Simulation summary

| Compound | Symmetry | Case | Theory | Result | experiment |
|---|---|---|---|---|---|
| hexagonal MnPtGa | P63/mmc | - | r2SCAN meta-GGA | energy of the cheapest swap of two unlike atoms 1.27 eV | - |
| NaPd3B | Pm-3m | - | r2SCAN meta-GGA | formation energy -0.29 eV/atom | - |
| Co2GaAl | P4/mmm | (110) slab | r2SCAN meta-GGA | adsorption energy of H by r2SCAN -0.69 eV; adsorption energy of O by r2SCAN -0.66 eV; adsorption energy of H less that of O by r2SCAN -0.03 eV | - |
| CaPtGa3 | I4mm | - | r²SCAN+rVV10 | magnetic moment 0.00 μB/atom | - |
| Cu5Au4Al | P-1 | - | r²SCAN+rVV10 | volume 14.0 Å³/atom | - |
| TiTa8 | I4/mmm | - | r²SCAN+rVV10 | bulk modulus 190 GPa | - |
| Er2Rh2Al | Immm | - | r2SCAN meta-GGA | formation energy -1.01 eV/atom | - |
| Li24CoNb7O32 | Cm | - | r2SCAN meta-GGA | shear modulus 63 GPa; Young's modulus 157 GPa | - |
| Ni2ScSbO6 | R3 | - | r²SCAN+U+rVV10 | largest atomic moment 1.68 μB; magnetisation 0.00 T; lead of parallel spins over the best other order -15 meV per magnetic atom | ordered moment 1.72 μB (for Ni, 4 K, neutron powder diffraction) |
| TiNi6Zn5 | Cmmm | - | r2SCAN meta-GGA | computed band gap 0.00 eV | - |
| ThNiSn | F-43m | (100) slab | r²SCAN+rVV10 | semilocal electron affinity 3.71 eV; semilocal ionisation energy 4.13 eV | - |
| Mn5Ga2Si | I4/mmm | (114) surface | RPBE | adsorption energy of H by RPBE -0.67 eV; adsorption energy of N by RPBE -0.65 eV; adsorption energy of H less that of N by RPBE -0.017 eV | - |